First-principles data

Stillinger-Weber (force field) run on Cd4S2SeTe in R3m, +1.5% uniaxial strain along [1-100] (remark: without LO-TO splitting) finished: highest optical phonon frequency at Γ = 360 cm^-1
GGA-PBEsol run on zinc blende CdTe (remark: without LO-TO splitting) finished: highest optical phonon frequency at Γ = 141 cm^-1 [measured: highest zone-centre phonon = 141 cm⁻¹ (Raman scattering)]
GGA-PBEsol run on LaFe2In2B (lanthanum iron indium boride) in P4/mmm (remark: without LO-TO splitting) finished: highest optical phonon frequency at Γ = 516 cm^-1
r²SCAN run on Ti2InC MAX phase, uniaxially strained by -1.5% along [0001] (remark: without LO-TO splitting) finished: highest optical phonon frequency at Γ = 633 cm^-1
GGA-PBEsol run on Ti2Pt2PbSi in P-4m2 (remark: without LO-TO splitting) finished: highest optical phonon frequency at Γ = 316 cm^-1
r²SCAN run on chalcopyrite AgAlS2, uniaxially strained by +2% along [001], zero transverse strain (remark: without LO-TO splitting) finished: highest optical phonon frequency at Γ = 429 cm^-1
GGA-PBEsol run on Zr2CN4 in P-3m1 (remark: without LO-TO splitting) finished: highest optical phonon frequency at Γ = 2104 cm^-1
r2SCAN+D3(BJ) run on Hf3Se2 (hafnium selenide) in I4/mmm, uniaxially strained by +0.5% along [110] (remark: without LO-TO splitting) finished: highest optical phonon frequency at Γ = 200 cm^-1
GGA-PBEsol run on WSiO4 in I41md (remark: without LO-TO splitting) finished: highest optical phonon frequency at Γ = 910 cm^-1
GGA-PBEsol run on Ba2ScAuO6 (barium scandium gold oxide) in Fm-3m (remark: without LO-TO splitting) finished: highest optical phonon frequency at Γ = 718 cm^-1
GGA-PBEsol run on BeCd3S2Se2 in R3m (remark: without LO-TO splitting) finished: highest optical phonon frequency at Γ = 587 cm^-1
r²SCAN run on ordered Hg0.5Cd0.5Se0.5Te0.5 in I212121 (remark: without LO-TO splitting) finished: highest optical phonon frequency at Γ = 175 cm^-1